When MgCdSe2 (P63mc) is calculated with DFT-PBE, the formation enthalpy is -0.9 eV/atom.
We ran TASK on 3R-MoTe$_2$ and found that its calculated largest energy gap near the Fermi level is 1.054 eV and its calculated gap between the highest occupied and lowest unoccupied levels is 1.054 eV. When MoTe2 (2H (alpha), P63/mmc) is measured, the band gap is 0.96 eV (77 K, scanning tunneling spectroscopy).
We ran DFT-PBE on Sn$_2$Si$_3$CGe$_4$ (Imm2, no. 44) and found that its DOS within ~0.2 eV of E$_F$ is 0.116 states/eV per atom.
We ran MACE-MPA-0 (machine-learned potential) on LaFePtSi2 (I-4m2) and found that its average volume per atom is 17 Å^3/atom.
We ran DFT-PBE on Sr$_2$PdO$_3$ (Immm, no. 71) (biaxially strained by +3.6% in the (001) plane) and found that its lattice parameter a is 3.715 angstrom, its lattice constant b is 4.178 angstrom and its c-axis lattice parameter is 12.69 angstrom. In experiments on Sr2PdO3 (Immm), a = 3.544, b = 3.97, c = 12.84 Å (diffraction, on the paper's own axes).
When the (001) surface plane of RuNi$_2$Si$_6$ (Immm, no. 71) (17.4 Å thick film) is calculated with DFT-r2SCAN, the E$_{vac}$ − E$_F$ is 5.1 eV.
We ran rVV10 on a Bi$_\text{Nb}$ center in NbWS$_4$ (P$\bar{6}$m2, no. 187) (site fraction 1/4) and found that its lattice parameter a is 3.357 angstrom, its c-axis lattice parameter is 12.36 angstrom, its average bond length at the dopant site (6 nearest neighbors) is 2.701 angstrom and its ΔV/V (per-atom volumes) is 4.294 %.
When a Se$_\text{N}$ center in Zr$_2$N (P4$_2$/mnm, no. 136) (site fraction 1/8) is calculated with DFT-PBEsol, the DOS within ~0.4 eV of E$_F$ is 0.493 states/eV per atom.
When LaLuO$_3$ (P3m1, no. 156) is calculated with DFT-PBE (remark: doubtful), the harmonic mean of the directional hole effective masses is 1.138 m_e.
When a neutral Pt-on-Si antisite (site 4 of 4) in ZrPt3Si4 (Pm) (32-atom cell, from the pure elements) is calculated with PET-MAD-S 1.6 (machine-learned potential), the formation energy is 0.1 eV.
We ran PBE+D3(BJ) on SbAsNb₂O₈ (Pm) (remark: doubtful: the cell and its end members may not have kept one structure) and found that its energy of mixing ΔE$_{mix}$ (reference states: AsNbO$_4$ and SbNbO$_4$, both in space group Pmn21) is -2.704 meV per atom.
We ran vdW-DF-cx on a sheet of Sb2Te3 (R-3m) (2 layers) and found that its ionisation energy is 4.7 eV.
When Bi substituting for Ti in a sheet of TiMoTe4 (25% Bi) is calculated with DFT-PBEsol, the E$_{vac}$ − E$_F$ is 4.9 eV.
When the (010) surface of Cd3SSeTe (Imm2) (4.4 Å film) is calculated with DFT-PBE, the ionisation energy is 5.4 eV.
We ran r²SCAN+rVV10 on a sheet of ScGe2SbS5 (P3m1) (2 layers) and found that its cleavage energy is 0.4 J/m^2.
When the (11$\bar{2}$0) surface plane of GaAlAsSb (P3m1, no. 156) (6.3 Å thick film) is calculated with DFT-r2SCAN, the average distance from each atom to its closest neighbor is 2.485 angstrom, the height difference between the highest and lowest nuclei in the film is 4.851 angstrom and the smallest interatomic separation is 2.407 angstrom.
We ran DFT-PBEsol on SnPbSi$_3$Ge$_5$ (Cm, no. 8) (remark: doubtful: it includes the strain energy of another functional's geometry) and found that its formation enthalpy is 0.1 eV/atom.
We ran DFT-PBE on CuZnS$_2$ (Pmc2$_1$, no. 26) and found that its average volume per atom is 19 Å^3/atom.
We ran DFT-PBEsol on a 2D sheet of TaSe$_2$ and found that its E$_{vac}$ − E$_F$ is 5.4 eV.
When the (0001) surface plane of alpha-Ti (15.8 Å thick film) is calculated with optB88-vdW, the E$_{vac}$ − E$_F$ is 4.7 eV. When it is measured, the work function is 4.45 eV ((0001) face).
When PbGeCSi (P3m1) is calculated with DFT (LDA), the minimum optical phonon frequency ω$_{min}$ at the Γ point (imaginary modes negative) is 70.30 cm^-1.
When a S$_\text{Te}^{0}$ center in a sheet of Y$_2$Te$_2$S (cell size N$_{atoms}$ = 35) is calculated with HSE06@PBE, the calculated largest energy gap near the Fermi level is 1.648 eV and the calculated gap between the highest occupied and lowest unoccupied levels is 1.648 eV.
We ran rVV10 on a sheet of W2CrMoO12 (Cm) (2 layers) (remark: doubtful) and found that its ionisation energy is 7.4 eV.
We ran DFT (LDA) on W$_2$MoSi$_6$ (C222, no. 21) (remark: doubtful: it includes the strain energy of another functional's geometry) and found that its formation enthalpy is -0.4 eV/atom.